Computed values

Within PBEsol, orthorhombic Ga₂NP (Pmc2₁, orthorhombic) (remark: doubtful: the gap is so narrow that the bands may be crossed or inverted) is found to have a computed VBM–CBM gap of 0.08 eV.
La2HgGeO6 (P4/mmm) was studied in LDA, where its computed VBM–CBM gap equals 0.00 eV.
hexagonal lithium chloride (P6₃mc, hexagonal) (at a pressure of 1 GPa) was studied in HSE06@PBE, where its computed VBM–CBM gap equals 7.31 eV. When LiCl (Fm-3m) at ambient pressure is measured, the band gap is 9.5 eV (approximate, exciton absorption not clearly separated, optical absorption).
Within HSE06, Li2O (Pn-3m) is found to have a computed VBM–CBM gap of 4.21 eV. As measured, Li2O (Fm-3m) has a band gap of 8.0 eV.
rhombohedral AlBiO₃ (R3m, rhombohedral) was studied in r²SCAN, where its computed VBM–CBM gap equals 3.07 eV.
orthorhombic Bi₆Cd₈CsNa (Pmmm, orthorhombic) (+1.5% (001) biaxial strain) was studied in PBE, where its computed VBM–CBM gap equals 0.00 eV.
orthorhombic Mo₂NbSe₈W (Pmm2, orthorhombic) (+0.8% (010) biaxial strain) was studied in GFN1-xTB (tight binding), where its computed VBM–CBM gap equals 0.00 eV.
orthorhombic tridymite (silica) (C222₁, orthorhombic) (+2.4% uniaxial deformation along [100], cell otherwise fixed) was studied in HSE06@PBE, where its computed VBM–CBM gap equals 7.29 eV. In the lab, unstrained SiO2 (phase not stated) shows a band gap of 9.0 eV (indirect).
triclinic ordered NbAs₀.₇₅P₀.₂₅ (P1, triclinic) (P1-ordered, unlike-pair fraction 44%) was studied in HSE06, where its computed VBM–CBM gap equals 0.00 eV.
Within HSE06, trigonal ordered In₀.₅Ga₀.₅As (P3m1, trigonal) (under biaxial strain of +1.5% in the (112̄0) plane, other dimensions fixed) is found to have a computed VBM–CBM gap of 0.18 eV. As measured, In0.5Ga0.5As (alloy) has a band gap of 0.8 eV (polycrystal, 100 K, direct, n = 5e16 to 2.5e18 cm-3, photoconductivity).
AlN (Fm-3m) was studied in GW (G0W0@PBE), where its computed VBM–CBM gap equals 6.03 eV. Measurements on AlN (wurtzite, P63mc) find a band gap of 6.2 eV (300 K, direct).
Within GW (G0W0@PBEsol), wurtzite zinc telluride is found to have a computed VBM–CBM gap of 2.25 eV. Experiment gives ZnTe (P63mc) a band gap of 2.3 eV (nanostructure, micro-photoluminescence of single nanowires at room temperature).